DFT results

ordered Cd0.125Zn0.875P2 (Pc, #7)
functional: HSE06
computed band gap with SOC: 2.02 eV

ordered CdTe0.75S0.25 (R3m, #160)
functional: r2SCAN+rVV10
shear modulus: 14 GPa
modulus of elasticity in tension: 38 GPa

Cu2MoO4(100) slab (C2/c, #15), on: cation
functional: r2SCAN+U
CO adsorption energy at a metal or metalloid cation site: -1.35 eV
H2O adsorption energy at a metal or metalloid cation site: -0.65 eV
adsorption energy difference (CO minus H2O) at a metal or metalloid cation site: -0.71 eV

Li2Cd3SnP4 (I-42m, #121)
functional: r2SCAN+rVV10
calculated density: 4.63 g cm⁻³
signed distance to the hull of all other phases (positive above): 60 meV/atom
cohesive energy per atom: 2.83 eV per atom

Zr4W3Re5(100) slab (Amm2, #38)
functional: r2SCAN
E_surf: 2.98 J/m²

chalcopyrite MgSiP2
functional: HSEsol
computed lowest direct bandgap: 1.84 eV
calculated density: 2.32 g cm⁻³
signed distance to the hull of all other phases (positive above): -65 meV/atom
experiment: band gap = 2.2 eV, density = 2.3 g/cm³ (chalcopyrite, 298 K, X-ray)

Ba2AuI3 (P21/m, #11)
functional: r2SCAN+rVV10
heat of formation: -1.71 eV per atom

ZnMnTe2 (R3m, #160)
functional: HSE06+D3
maximum local magnetic moment: 4.43 Bohr magnetons
net magnetization: 0.00 T
ferromagnetic stabilization energy relative to the lowest competing magnetic order: -54 meV per magnetic atom

CuInZrSe2S (Cmcm, #63)
functional: r2SCAN+rVV10
average volume per atom: 21.8 Å³ per atom

Hf5Ge3Si(10-10) slab (P63/mcm, #193)
functional: r2SCAN
E_surf: 1.74 J/m²

RaCu2Te2 (Pnma, #62)
functional: r2SCAN+rVV10
calculated density: 7.68 g cm⁻³
signed distance to the hull of all other phases (positive above): 22 meV/atom
cohesive energy per atom: 3.80 eV per atom

Tl2VO4(AsO4) (Amm2, #38), element: Li
functional: r2SCAN+rVV10
average binding energy of interstitial Li: 2.78 eV
average Li intercalation voltage: 2.78 V
volume expansion upon Li insertion: 6.3 %
incorporated Li content x (atoms/f.u.): 1
energy above competing phases after full Li insertion: 92 meV/atom

RhAs (Pnma), (210) surface
functional: r2SCAN+rVV10
E_surf: 1.20 J/m²

Zr2Re7N14 (Cmcm, #63)
functional: r2SCAN
magnetization M: 0.00 μB/atom

Cu2Mo4O13 (P-1)
functional: r2SCAN
magnetization M: 0.00 μB/atom

Sr5Nb2O10 (P1, #1)
functional: HSE06
computed bandgap energy: 4.23 eV

TlSnNb2S4 (P-6m2), (0001) surface
functional: r2SCAN+rVV10
workfunction: 3.04 eV

BiRhTi4Sn14O40 (P-1, #2)
functional: r2SCANh
heat of formation: -2.04 eV per atom

Ba2SiAs4 (I-42d)
functional: r2SCAN+rVV10
computed lowest direct bandgap: 0.94 eV

YInAs(001) slab (P4/nmm, #129), slab: large
functional: BEEF-vdW, on RPBE's structures
adsorption energy ΔE_H calculated with the BEEF-vdW functional: 0.57 eV
BEEF-vdW adsorption energy of CO: -0.54 eV
BEEF-vdW adsorption energy difference E_ads(H) − E_ads(CO): 1.10 eV

zinc-blende BP(110) slab
functional: r2SCAN
VBM depth below vacuum: 5.67 eV

Ba8Y4Cu12O25 (Pmmm, #47)
functional: r2SCAN
maximum local magnetic moment: 0.50 Bohr magnetons
net magnetization: 0.00 T
magnitude of the spin polarisation of the Fermi-level density of states: 0.00 %
ferromagnetic stabilization energy relative to the lowest competing magnetic order: -49 meV per magnetic atom
experiment: YBa2Cu3O6.25 (alloy, P4/mmm): ordered moment = 0.45 μB (single crystal, for Cu, in the basal plane, plane Cu2 site, saturation value, neutron diffraction)

PbZr2O6 (Pc, #7)
functional: r2SCAN
magnetization M: 0.00 μB/atom

Ba3W2O9 (R-3c), (11-26) surface
functional: r2SCAN
E_surf: 0.60 J/m²

ordered Ge0.75Si0.25 (P3m1, #156)
functional: the study of doping limits (r2SCAN, against HSE06's band edges)
p-type doping limit relative to the valence band maximum: -1.68 eV
n-type Fermi-level pinning position below the conduction band edge: -0.63 eV

BaLuHO2 (Imma, #74)
functional: HSEsol
magnetization M: 0.00 μB/atom

AgAuSe (C2/m, #12)
functional: r2SCANh
computed lowest direct bandgap: 1.04 eV
computed band gap with SOC: 0.91 eV
calculated density: 9.45 g cm⁻³
signed distance to the hull of all other phases (positive above): 3 meV/atom

Na3Mg2NbO6 (P6322, #182)
functional: G0W0 with spin-orbit coupling
computed bandgap energy: 6.35 eV

Cs2Ba2SrO4 (R-3m, #166)
functional: r2SCAN+rVV10
shear modulus: 16 GPa
modulus of elasticity in tension: 42 GPa

TaMnCo2Sb2 (I-42d, #122)
functional: r2SCAN
calculated density: 9.66 g cm⁻³
signed distance to the hull of all other phases (positive above): -1 meV/atom
cohesive energy per atom: 4.55 eV per atom
density of states at the Fermi energy: 0.34 per eV per atom

half-Heusler HfCoSb (F-43m, #216)
functional: HSE06
computed bandgap energy: 1.48 eV

beta-GaSe(0001) slab (P63/mmc, #194)
functional: HSE06, as a correction to r2SCAN+rVV10
HSE06 ionization potential: 5.35 eV
HSE06 electron affinity of the most stable surface: 3.59 eV
experiment: GaSe (phase not stated): ionisation energy = 5.4 eV, electron affinity = 3.35 eV